Calculated properties

According to HSE06, Eu2CdBi2 (space group #36) (remark: doubtful: it relaxed to a cell whose proportions differ from the given one's by over 8%) has a computed band gap Eg of 0.24 eV.

According to PBEsol, MgCdHgTe3 (space group #8) (remark: without LO-TO splitting) has a highest-frequency Γ mode without LO–TO splitting of 246 1/cm.

At the PET-OMat-S (machine-learned potential) level, Y3Pd2Ga (space group #123) shows an elastic stiffness c44 of 35.19 GPa, an isotropic Poisson ratio (VRH) of 0.314, a speed of sound (longitudinal, polycrystalline) of 4.218 km s⁻¹, a shear sound speed (polycrystalline) of 2.196 km s⁻¹ and an elastic-constant Debye temperature TD of 260.4 K.

According to PBEsol, IrSnSe (space group P21/c) (remark: doubtful) has a mean clamped-ion dielectric constant of 21.01 and a polarization-averaged long-wavelength refractive index of 4.583.

According to PET-OMat-S+D3(BJ) (machine-learned potential), Ga2MoWO8F2 (space group #115) (uniaxially strained by -0.8% along [100]) has a min. optical phonon freq. at Γ (imag. as negative) of 48.54 1/cm.

According to r2SCAN, Sc3Zn2In (space group #123) has a bulk resistivity at room temperature of 27.0 μΩ·cm.

According to AM05, AgZn2InSe4 (space group #121) ((001) biaxial strain, ε = -4.5%) (remark: without LO-TO splitting) has a highest-frequency Γ mode without LO–TO splitting of 231 1/cm.

At the PET-OMAD-S (machine-learned potential) level, CaYSi2 (space group #38) shows a V/N of 21.7 Å³ per atom.

At the rVV10 level, SnPbSeTe (space group #129) shows a V/N of 32.1 Å³ per atom.

At the PBEsol level, Ga2Sc3N5 (space group #160) (lattice fixed to that of Ga2Al3N5) shows a computed band gap Eg of 2.82 eV.

According to PBEsol, Ge3Si5 (space group R3m) (on the lattice of Sn3Si5) has a min. optical phonon freq. at Γ (imag. as negative) of 67.72 1/cm.

According to PET-OMat-S (machine-learned potential), CaPdRhP2 (space group I-4m2) has a min. optical phonon freq. at Γ (imag. as negative) of 53.85 1/cm.

According to r2SCAN, NaBiTi2O6 (space group P4mm) has a V/N of 12.6 Å³ per atom.

At the PBEsol level, IrAgCu2Al4 (space group #156) shows a min. optical phonon freq. at Γ (imag. as negative) of 69.64 1/cm.

At the r2SCAN+SOC level, Mg3La (space group #139) shows a D(E) averaged from about 0.2 eV below to about 0.2 eV above EF of 0.667 states/eV per atom.

At the PBEsol level, NaLiMgTe2 (space group P3m1) shows an electron effective mass m* of 0.18 m_0.

According to PET-OMAD-S (machine-learned potential), Sc2MoAl2Ga (space group #12) (+5.4% [010]/[100] shear strain) (remark: without LO-TO splitting) has a highest-frequency Γ mode without LO–TO splitting of 430 1/cm.

According to HSE12s, MgAl8 (space group I4/mmm) has a computed band gap Eg of 0.00 eV.

According to vdW-DF2, B19 MoIr (space group Pmma) (-1% biaxial strain in the (001) plane) (remark: without LO-TO splitting) has a highest-frequency Γ mode without LO–TO splitting of 198 1/cm.

At the MACE-MPA-0 (machine-learned potential) level, Ta2CO (space group #156) shows a bulk modulus of 202 GPa.

As measured, unstrained La2CuO4 (Cmce) has a highest zone-centre phonon of 684 cm⁻¹ (10 K, infrared reflectance with Kramers-Kronig analysis). According to r2SCAN, T′-lanthanum cuprate (space group #139) ((110) biaxial strain, ε = +1%) (remark: without LO-TO splitting) has a highest-frequency Γ mode without LO–TO splitting of 486 1/cm.

According to HSE06, CoCuSn4 (space group #123) has a D(E) averaged from about 0.2 eV below to about 0.2 eV above EF of 0.294 states/eV per atom.

According to PBEsol, LaCuGa6 (space group #123) (lattice fixed to that of LaAgGa6) has a D(E) averaged from about 0.2 eV below to about 0.2 eV above EF of 0.246 states/eV per atom.

At the PET-OMAD-S (machine-learned potential) level, BiCuSeO (space group #129) ((001) biaxial strain, ε = -1.5%) shows an E_strained − E_unstrained of 3.472 meV per atom and an average of the two in-plane principal stresses (tension taken as positive) of -2.264 GPa.

According to HSE06, CsSiS3 (space group #2) (remark: doubtful: the cell's symmetry or starting geometry may have kept it from a lower structure) has a formation energy per atom of -0.96 eV atom⁻¹.

According to PET-OMAD-S (machine-learned potential), AgInGa (space group #46) has a Hill-averaged shear modulus GH of 12.16 GPa, a Hill-averaged Young's modulus of 34.37 GPa, an isotropic Poisson ratio (VRH) of 0.413, a speed of sound (longitudinal, polycrystalline) of 3.159 km s⁻¹, a shear sound speed (polycrystalline) of 1.217 km s⁻¹ and an elastic-constant Debye temperature TD of 152.1 K.

According to HSEsol, InGaSTe (space group #164) has a computed minimum direct band gap of 0.468 eV.

In the lab, unstrained V2O5 (Pmmn) shows a band gap of 2.2 eV (indirect). According to r2SCANh, alpha-vanadium pentoxide ((100) biaxial strain, ε = -1.5%) has a computed band gap Eg of 3.00 eV.

At the r2SCAN level, Li2TlSbO4 (space group I-42m) (on the lattice of Li2TlAsO4) shows a min. optical phonon freq. at Γ (imag. as negative) of 65.77 1/cm, a mean clamped-ion dielectric constant of 4.599, a polarization-averaged long-wavelength refractive index of 2.145 and a birefringence (ne − no) of -0.021.

According to LDA+U, RbCrF6 (space group R-3) (-2.4% biaxial strain in the (0001) plane) has a net magnetic moment μ of 0.12 μB/atom.

According to optPBE-vdW, Ga2AlP2As (space group #164) (P = 6 GPa) has a computed band gap Eg of 0.00 eV.

According to HSE06, MgY2ZrN4 (space group #121) has a formation energy per atom of -1.39 eV atom⁻¹.